DFT results

compound; space group; system; method; remark; result; experiment
rhombohedral KBe2BO3F2; R32; under uniaxial strain of -0.8% in the [11-20] direction; mBJ; -; calculated min. direct gap 10.15 eV; unstrained KBe2BO3F2 (R32): optical gap = 9.7 eV (7 K, lowest)
trigonal S; P3221; -; GW (G₀W₀@PBE); -; calculated min. direct gap 3.460 eV; -
trigonal ordered MoS0.25Se1.75; P3m1; biaxially strained by -2.4% in the (0001) plane; HSE06@PBE; -; calculated min. direct gap 1.907 eV; -
tetragonal Ba3ZrHf2O9; P4/mmm; same cell size and shape as Pb3ZrHf2O9; PBE0@PBE; -; calculated min. direct gap 6.147 eV; -
trigonal Ag3AuI4; P3m1; biaxially strained by -1% in the (0001) plane; r²SCAN+rVV10; -; calculated min. direct gap 1.259 eV; -
AgBiCl4; -; 2D slab; HSE06@PBE; -; calculated min. direct gap 3.144 eV; -
monoclinic KH2PO3Te; Cm; -; HSE06@PBE; -; calculated min. direct gap 4.099 eV; -
tetragonal ordered Cs0.5Rb0.5CaCl3; P4/mmm; same cell size and shape as CsRbPb2Cl6; PBEsol; -; calculated min. direct gap 4.965 eV; -
CdBiSbTe4; -; 2D slab, same cell size and shape as MnBiSbTe4; HSE06; -; calculated min. direct gap 1.284 eV; -
monoclinic ordered Mg0.25Cd0.5Zn0.25O; Pm; -; HSE06@PBE; -; calculated min. direct gap 2.036 eV; -
tetragonal Ba3ZrTi2O9; P4/mmm; biaxially strained by -1.2% in the (001) plane; PBEsol0; -; calculated min. direct gap 4.097 eV; -
orthorhombic ZnGeO2; Cmc21; at a pressure of 1.5 GPa; rev-vdW-DF2; -; calculated min. direct gap 2.079 eV; -
rhombohedral Ba4GeSeTe4; R3m; -; PBE0; -; calculated min. direct gap 2.005 eV; -
PbSnO2; -; 2D slab, uniaxial ε = -0.75% along the shortest lattice translation; LDA; -; calculated min. direct gap 2.674 eV; -
tetragonal ordered Ge0.5Si0.5S2; I-4; -; GW (G₀W₀@PBE); -; calculated min. direct gap 4.020 eV; -
rhombohedral ordered Mg1.5Zn0.5SnO4; R-3m; under uniaxial strain of +1.6% in the [0001] direction; r²SCAN+rVV10; -; calculated min. direct gap 1.800 eV; -
monoclinic TaVSe5; Pm; (001) in-plane biaxial strain of +2%, no out-of-plane cell relaxation; HSE03; -; calculated min. direct gap 0.835 eV; -
tetragonal ordered SrZr0.5Hf0.5O3; I4/m; biaxially strained by -3% in the (110) plane; PBE; -; calculated min. direct gap 3.998 eV; -
cubic CsTlF3; Fm-3m; biaxially strained by -0.8% in the (110) plane; HSE06@PBE; -; calculated min. direct gap 3.802 eV; -
monoclinic ordered BaSn0.5Ge0.5F6; C2/m; -; HSE06@PBE; -; calculated min. direct gap 7.721 eV; -
TiTeO4; Cmmm; -; PBE+SOC; -; calculated min. direct gap 0.873 eV; -
MoSSe; P-6m2; -; GLLB-SC; -; calculated min. direct gap 1.109 eV; -
monoclinic MgSnO2; Pm; -; HSE06@PBE; -; calculated min. direct gap 2.452 eV; -
monoclinic ordered Sn0.25Ge0.25Si0.5O2; P2/m; -; HSE06@PBE; -; calculated min. direct gap 4.020 eV; -
hexagonal InB5N6; P-62m; -; HSE06@PBE; -; calculated min. direct gap 4.663 eV; -
rhombohedral Rb2SeCl3I3; R3m; at a pressure of 2 GPa; HSE06@PBE; -; calculated min. direct gap 1.962 eV; -
orthorhombic ordered In0.5Ga0.5P0.5As0.5; Pmm2; -; PBE; doubtful: the gap is so narrow that the bands may be crossed or inverted; calculated min. direct gap 0.076 eV; -
Ga5AlAs6; P3m1; +1.2% biaxial strain in the (0001) plane; LDA+SOC; -; calculated min. direct gap 0.169 eV; -
monoclinic ordered In0.4Ga0.6N; C2; -; LDA; -; calculated min. direct gap 0.698 eV; In0.4Ga0.6N (alloy, P63mc): band gap = 2.05 eV (film, optical transmission)
rhombohedral FeBr3; R-3; (0001) in-plane biaxial strain of +2.4%, no out-of-plane cell relaxation; HSE03; -; "calculated min. direct gap 2.037 eV; maximum local spin moment 4.063 μB"; unstrained FeBr3 (R-3): ordered moment = 4.9 μB (single crystal, for Fe, 4.8 K, single-crystal neutron diffraction)
tetragonal AgAuF4; I4/mcm; -; revTPSS; -; calculated min. direct gap 1.014 eV; -
trigonal In2AlP3; P3m1; -; GW (G₀W₀@LDA); -; calculated min. direct gap 1.846 eV; -